DFT results

cubic UO₂
functional: r2SCANh
single-crystal elastic constant C33: 391 GPa
single-crystal elastic constant C44: 68.0 GPa
single-crystal elastic constant C66: 68.0 GPa
measured: C44 = 64.1 GPa (single crystal, 300 K)

zinc-blende CdS (F4̄3m, cubic)
functional: HSE06+D3
single-crystal elastic constant C33: 78.1 GPa
single-crystal elastic constant C44: 25.9 GPa
single-crystal elastic constant C66: 25.9 GPa

orthorhombic BeSiN₂
functional: PBE0
single-crystal elastic constant C33: 545 GPa
single-crystal elastic constant C44: 168 GPa
single-crystal elastic constant C66: 195 GPa

scheelite-type LiGdF₄
functional: DFT-PBE
single-crystal elastic constant C33: 140 GPa
single-crystal elastic constant C44: 34.5 GPa
single-crystal elastic constant C66: 24.6 GPa

rock-salt ZrN
functional: r2SCANh
single-crystal elastic constant C33: 571 GPa
single-crystal elastic constant C44: 130 GPa
single-crystal elastic constant C66: 130 GPa
measured: C44 = 138 GPa (295 K, neutron scattering)

rock-salt CsH (Fm-3m)
functional: vdW-DF2
single-crystal elastic constant C33: 25.1 GPa
single-crystal elastic constant C44: 5.3 GPa
single-crystal elastic constant C66: 5.3 GPa

rock-salt TiC (Fm-3m)
functional: BLYP
single-crystal elastic constant C33: 454 GPa
single-crystal elastic constant C44: 167 GPa
single-crystal elastic constant C66: 167 GPa
measured: C44 = 178 GPa (halite, single crystal)

wolframite-type InTaO₄
functional: DFT-PBEsol
single-crystal elastic constant C33: 294 GPa
single-crystal elastic constant C44: 74.2 GPa
single-crystal elastic constant C66: 71.8 GPa

xenotime TbPO₄
functional: HSEsol
single-crystal elastic constant C33: 397 GPa
single-crystal elastic constant C44: 76.4 GPa
single-crystal elastic constant C66: 16.6 GPa

GdFeO₃ (Pnma, orthorhombic)
functional: r2SCANh
single-crystal elastic constant C33: 311 GPa
single-crystal elastic constant C44: 95.9 GPa
single-crystal elastic constant C66: 120 GPa

chalcopyrite ZnGeAs2 (I-42d)
functional: r2SCAN0
single-crystal elastic constant C33: 119 GPa
single-crystal elastic constant C44: 61.4 GPa
single-crystal elastic constant C66: 59.7 GPa

hcp CrH
functional: PBE+D3
single-crystal elastic constant C33: 506 GPa
single-crystal elastic constant C44: 207 GPa
single-crystal elastic constant C66: 146 GPa

Ti3AlC2 (P63/mmc)
functional: DFT-r2SCAN
single-crystal elastic constant C33: 319 GPa
single-crystal elastic constant C44: 129 GPa
single-crystal elastic constant C66: 150 GPa

calcite CaCO₃ (R3̄c, rhombohedral)
functional: vdW-DF2
single-crystal elastic constant C33: 85.4 GPa
single-crystal elastic constant C44: 34.1 GPa
single-crystal elastic constant C66: 47.1 GPa
measured: C33 = 80.1 GPa (calcite, single crystal, 298 K), C44 = 33.5 GPa (calcite), C66 = 43.3 GPa (calcite, single crystal)

hematite (Fe₂O₃)
functional: AM05
single-crystal elastic constant C33: 272 GPa
single-crystal elastic constant C44: 69.8 GPa
single-crystal elastic constant C66: 77.5 GPa
measured: C33 = 299.2 GPa (single crystal, 298 K, ultrasonic), C44 = 85.69 GPa (hematite, single crystal, 298 K), C66 = 93.5 GPa (hematite, single crystal)

AuIn₂ (Fm3̄m, cubic)
functional: DFT (LDA)
single-crystal elastic constant C33: 102 GPa
single-crystal elastic constant C44: 25.4 GPa
single-crystal elastic constant C66: 25.4 GPa

CoSb₃ skutterudite
functional: BLYP
single-crystal elastic constant C33: 148 GPa
single-crystal elastic constant C44: 44.1 GPa
single-crystal elastic constant C66: 44.1 GPa

Pd
functional: LAK
single-crystal elastic constant C33: 162 GPa
single-crystal elastic constant C44: 51.7 GPa
single-crystal elastic constant C66: 51.7 GPa
measured: C44 = 71.7 GPa (single crystal, 300 K, adiabatic)

InNbO₄ (P2/c, monoclinic)
functional: r2SCANh
single-crystal elastic constant C33: 307 GPa
single-crystal elastic constant C44: 72.7 GPa
single-crystal elastic constant C66: 62.4 GPa

α-Al₂O₃ (R3̄c, rhombohedral)
functional: r2SCAN+D4
single-crystal elastic constant C33: 510 GPa
single-crystal elastic constant C44: 154 GPa
single-crystal elastic constant C66: 171 GPa
measured: C33 = 490.2 GPa (corundum, single crystal, 298 K), C44 = 147 GPa (trigonal, single crystal, 298 K, adiabatic), C66 = 167 GPa (trigonal, single crystal)

α-Sn (Fd-3m)
functional: AM05
single-crystal elastic constant C33: 61.3 GPa
single-crystal elastic constant C44: 29.1 GPa
single-crystal elastic constant C66: 29.1 GPa
measured: C44 = 32 GPa (inelastic neutron scattering data)

titanite (CaTiSiO₅) (C2/c, monoclinic)
functional: r2SCAN0
single-crystal elastic constant C33: 277 GPa
single-crystal elastic constant C44: 57.8 GPa
single-crystal elastic constant C66: 78.4 GPa

YbTe (Fm3̄m, cubic)
functional: r2SCANh
single-crystal elastic constant C33: 103 GPa
single-crystal elastic constant C44: 21.9 GPa
single-crystal elastic constant C66: 21.9 GPa

alpha-NiS (P6₃/mmc, hexagonal)
functional: B3LYP
single-crystal elastic constant C33: 167 GPa
single-crystal elastic constant C44: 34.6 GPa
single-crystal elastic constant C66: 50.5 GPa

magnesite (MgCO3) (R-3c)
functional: vdW-DF2
single-crystal elastic constant C33: 146 GPa
single-crystal elastic constant C44: 51.1 GPa
single-crystal elastic constant C66: 86.7 GPa
measured: C33 = 156 GPa (magnesite, 298 K), C44 = 59.7 GPa (Brillouin spectroscopy), C66 = 93 GPa (Brillouin scattering)

xenotime TmPO₄
functional: DFT-PBEsol
single-crystal elastic constant C33: 389 GPa
single-crystal elastic constant C44: 82.4 GPa
single-crystal elastic constant C66: 22.3 GPa
measured: C44 = 67 GPa (zircon, earlier measurement), C66 = 16 GPa (zircon, earlier measurement)

fluorite EuF₂
functional: DFT-PBEsol
single-crystal elastic constant C33: 121 GPa
single-crystal elastic constant C44: 30.0 GPa
single-crystal elastic constant C66: 30.0 GPa
measured: C44 = 29.91 GPa (single crystal)

Ca2MgSi2O7 (P-421m)
functional: PBE0
single-crystal elastic constant C33: 158 GPa
single-crystal elastic constant C44: 23.7 GPa
single-crystal elastic constant C66: 63.8 GPa
measured: C33 = 151 GPa (295 K, piezoelectric resonance), C44 = 30 GPa (295 K, piezoelectric resonance), C66 = 54 GPa (295 K, piezoelectric resonance)

RbTi₂(PO₄)₃ (R3̄c, rhombohedral)
functional: revPBE
single-crystal elastic constant C33: 204 GPa
single-crystal elastic constant C44: 71.5 GPa
single-crystal elastic constant C66: 48.0 GPa

Bi₄Ge₃O₁₂ (I4̄3d, cubic)
functional: BEEF-vdW
single-crystal elastic constant C33: 99.4 GPa
single-crystal elastic constant C44: 37.9 GPa
single-crystal elastic constant C66: 37.9 GPa
measured: C44 = 43.6 GPa (single crystal, 298 K)

α-Tb
functional: DFT-r2SCAN
single-crystal elastic constant C33: 78.2 GPa
single-crystal elastic constant C44: 25.0 GPa
single-crystal elastic constant C66: 27.0 GPa
measured: C33 = 74.4 GPa (hexagonal, single crystal, 298 K), C44 = 21.8 GPa (hexagonal, single crystal, 298 K)

MgO (Fm-3m)
functional: r2SCANh
single-crystal elastic constant C33: 320 GPa
single-crystal elastic constant C44: 160 GPa
single-crystal elastic constant C66: 160 GPa
measured: C44 = 155.8 GPa (cubic, single crystal, 298 K)